Computed values

- Ba4Ge3S9Cl2 (P6_3), r2SCAN+rVV10 optimized structure: r2SCAN0 calculated direct gap Eg^dir 4.78 eV [measured: band gap = 2.91 eV (hexagonal)]
- Tl2O3 (Ia-3): HSE06, corrected for spin-orbit coupling calculated direct gap Eg^dir 0.29 eV [measured: band gap = 1.4 eV (degenerate n-type)]
- orthorhombic silicon(IV) sulfide (Ibam): HSE06 hybrid DFT calculated direct gap Eg^dir 4.69 eV
- demicheleite-(Cl) (BiSCl) (Pnma), on the r2SCAN+rVV10 structure: G0W0 from PBE calculated direct gap Eg^dir 2.72 eV [measured: band gap = 1.9 eV (powder)]
- monoclinic germanium monophosphide, r2SCAN+rVV10 optimized structure: evGW0 calculated direct gap Eg^dir 1.47 eV [measured: band gap = 0.9 eV]
- SmK3As2S8 (C2/c), r2SCAN+rVV10 optimized structure: B3LYP (remark: 4f levels left out) calculated direct gap Eg^dir 3.22 eV [measured: band gap = 2.2 eV (UV/vis/NIR spectroscopy)]
- Ba2B6O9(OH)4 (P21), on the r2SCAN structure: HSE06 hybrid DFT calculated direct gap Eg^dir 7.23 eV
- KTaO3 (Pm-3m), on the r2SCAN structure: HISS calculated direct gap Eg^dir 5.02 eV [measured: smallest direct gap = 4.35 eV (single crystal, spectroscopic ellipsometry)]
- vacancy-ordered double perovskite rubidium hexabromostannate(IV), r2SCAN+rVV10 optimized structure: G0W0 from r2SCAN calculated direct gap Eg^dir 3.51 eV
- rock salt lanthanum monophosphide (Fm-3m), geometry optimized with r2SCAN: CAM-B3LYP calculated direct gap Eg^dir 2.99 eV
- zircon dysprosium orthovanadate: HSE06+D3 (remark: 4f levels left out) calculated direct gap Eg^dir 4.61 eV [measured: band gap = 3.65 eV (powder, diffuse reflectance)]
- In2Li2SiSe6 (Cc), r2SCAN+rVV10 optimized structure: G0W0 from r2SCAN, plus r2SCAN's shift by spin-orbit coupling calculated direct gap Eg^dir 2.97 eV [measured: optical gap = 2.54 eV (at an unstated temperature)]
- In4Te3 (Pnnm), on the r2SCAN+rVV10 structure: LAK calculated direct gap Eg^dir 0.48 eV [measured: band gap = 0.48 eV]
- neodymium scandium oxide (Pnma), geometry optimized with r2SCAN: G0W0 from r2SCAN (remark: 4f levels left out) calculated direct gap Eg^dir 6.89 eV [measured: NdScO3 (Pnma): band gap = 5.52 eV (film, ellipsometry)]
- zirconium triselenide (P2_1/m), r2SCAN+rVV10 optimized structure: r2SCANh calculated direct gap Eg^dir 1.41 eV
- LBO (LiB3O5) (Pna21), on the r2SCAN structure: r2SCAN0 calculated direct gap Eg^dir 9.47 eV [measured: band gap = 7.75 eV (298 K, direct)]